Computed values

Calculations on KNaIn2Si2 in P4mm with hybrid DFT (HSE06) yield a computed E$_{gap}$ of 0.0 eV.

With hybrid DFT (HSE06), we obtain for KRbF4 in Cmmm a computed E$_{gap}$ of 0.0 eV.

Calculations on HfSnO4 in Cmmm (at 3 GPa) with hybrid DFT (HSE06) yield a computed E$_{gap}$ of 4.3 eV.

With DFT (PBEsol), we obtain for CuAlSSe in I2$_{1}$2$_{1}$2$_{1}$ a computed E$_{gap}$ of 1.3 eV.

With DFT (r2SCAN), we obtain for ordered Hf$_{0.5}$Zr$_{1.5}$GeN in P3m1 (same cell size and shape as HfZr$_{3}$Sn$_{2}$N$_{2}$) a computed E$_{gap}$ of 0.0 eV.

Calculations on Mg5S4Se in I4/mmm with hybrid DFT (HSE06) yield a computed E$_{gap}$ of 3.5 eV.

Calculations on Mg2Bi2AsP in C2 with TPSS yield a computed E$_{gap}$ of 0.3 eV.

Calculations on InAl$_{5}$P$_{6}$ in C222 with DFT-LDA yield a computed E$_{gap}$ of 1.5 eV.

Experimentally, TiO2 (I41/amd) has a band gap of 3.21 eV (anatase). With hybrid DFT (HSE06), we obtain for anatase TiO$_{2}$ a computed E$_{gap}$ of 3.7 eV.

With hybrid DFT (HSE06), we obtain for ScRhNiZn in F-43m a computed E$_{gap}$ of 0.0 eV.

Calculations on ordered Cs$_{0.5}$Rb$_{0.5}$SrAs in P4mm with LC-ωPBE yield a computed E$_{gap}$ of 5.8 eV.

With DFT (r2SCAN), we obtain for B$_{3}$NP$_{2}$ in Imm2 (uniaxial strain ε = +3.6% along [001]) a computed E$_{gap}$ of 0.9 eV.

With hybrid DFT (HSE06), we obtain for BaMg6Al2 in P4/mmm a computed E$_{gap}$ of 0.0 eV.

With r2SCAN+rVV10, we obtain for GeSiC in Imm2 (uniaxial strain ε = +3% along [100]) a computed E$_{gap}$ of 0.0 eV.

Calculations on HfVTi2N4 in Pmmm with BLYP yield a computed E$_{gap}$ of 0.0 eV.

Calculations on K2PdF3Cl in Amm2 with HISS yield a computed E$_{gap}$ of 4.5 eV.

Calculations on β-C$_{2}$H$_{2}$O$_{4}$ (pressurized to 2 GPa) with DD-PBE0 yield a computed E$_{gap}$ of 7.1 eV.

In experiments on unstrained In4Te3 (Pnnm), the band gap is 0.46 eV. Calculations on In$_{4}$Te$_{3}$ in R-3m (same cell size and shape as Bi$_{4}$Te$_{3}$) with DFT-LDA yield a computed E$_{gap}$ of 0.0 eV.

In experiments on PbO2 (β, P42/mnm), the optical gap is 1.7 eV. With DSH+SOC, we obtain for PbO2 in I4/m a computed E$_{gap}$ of 2.3 eV.

Calculations on ordered MoSi$_{0.5}$Ge$_{0.5}$ in P2/m with DFT (PBEsol) yield a computed E$_{gap}$ of 0.0 eV.

Calculations on Sn$_{3}$Pt$_{2}$S$_{8}$Se$_{2}$ in P3m1 (uniaxial strain ε = -1% along [11-20]) with DD-r2SCANH yield a computed E$_{gap}$ of 1.2 eV.

With rVV10, we obtain for TiSe3 in P21/m a computed E$_{gap}$ of 0.0 eV.

With r2SCAN+rVV10, we obtain for Zn$_{2}$SnPbSb$_{4}$ in I-4 a computed E$_{gap}$ of 0.0 eV.

Calculations on TiPdNiGa in F-43m (same cell size and shape as TiPdNiAl) with LDA (VWN) yield a computed E$_{gap}$ of 0.0 eV.